monoclinic V2TaAsS6 [No. 8] | PBE+D3(BJ) | formation energy per atom: -0.80 eV atom⁻¹
orthorhombic BaCaTi2O6 [No. 38] | PBEsol | formation energy per atom: -3.22 eV atom⁻¹
Ga2AlP2N [P3m1] | PBEsol | formation energy per atom: -0.37 eV atom⁻¹
trigonal MgCu3O4 [No. 156] | PBEsol | formation energy per atom: -1.01 eV atom⁻¹
α-quartz-type CO2 | PW91 | formation energy per atom: -0.76 eV atom⁻¹
HfZrSnSiO8 [Pmmm] | MACE-MPA-0 (machine-learned potential) | formation energy per atom: -2.79 eV atom⁻¹
cubic MnNiGaSn [No. 216] | AM05 | formation energy per atom: 0.15 eV atom⁻¹
monoclinic In2HfSiO7 [No. 8] | LAK (remark: doubtful: it includes the strain energy of another functional's geometry) | formation energy per atom: -2.77 eV atom⁻¹
tetragonal Na2Mn2CS [No. 99] | PBEsol | formation energy per atom: -0.22 eV atom⁻¹
tetragonal Pb2ZrTiO6 [No. 123] | PBEsol | formation energy per atom: -2.43 eV atom⁻¹
monoclinic In2Ga2NAs3 [No. 6] | PET-OMat-S (machine-learned potential) | formation energy per atom: -0.09 eV atom⁻¹
tetragonal Ca2ZrHfO6 [No. 87] | PBE | formation energy per atom: -3.25 eV atom⁻¹
CoPdSi2 [P21] | PBEsol | formation energy per atom: -0.52 eV atom⁻¹
InBSb2 [P-4m2] | PBE | formation energy per atom: 0.39 eV atom⁻¹
orthorhombic Ca2AgGa [No. 38] | PET-MAD-S 1.6 (machine-learned potential) | formation energy per atom: -0.40 eV atom⁻¹
Sr4Sc2Co2O9 [Fmmm] | PBE+U | formation energy per atom: -2.91 eV atom⁻¹
D023 HfAl3 | MACE-MPA-0 (machine-learned potential) | formation energy per atom: -0.39 eV atom⁻¹ [expt.: formation enthalpy -148 kJ/mol, or -0.3835 eV/atom (powder, 300 K, high-temperature direct drop calorimetry)]
ScGa2Al3N6 [P3m1] | PBEsol | formation energy per atom: -1.19 eV atom⁻¹
tetragonal SnGeTe2 [No. 123] | LDA | formation energy per atom: -0.15 eV atom⁻¹
ZrSSe, sheet | r2SCAN | formation energy per atom: -1.69 eV atom⁻¹
monoclinic CuMnV2Se7 [No. 5] | PET-OMat-S (machine-learned potential) | formation energy per atom: -0.33 eV atom⁻¹
orthorhombic Pb2MgSe2Te [No. 71] | MACE-MPA-0 (machine-learned potential) | formation energy per atom: -0.66 eV atom⁻¹
orthorhombic BaGe [No. 63] | PET-MAD-S 1.6 (machine-learned potential) | formation energy per atom: -0.74 eV atom⁻¹
K3AgCr2O8 [P-3m1] | r2SCAN (remark: doubtful: it includes the strain energy of another functional's geometry) | formation energy per atom: -1.88 eV atom⁻¹